MoP (P-6m2) (+1% biaxial strain in the (11-20) plane) was studied in PBEsol+SOC, where its V/N equals 14 Å3/atom. As measured, unstrained MoP (P-6m2) has a volume of 14.35 Å³/atom (diffraction).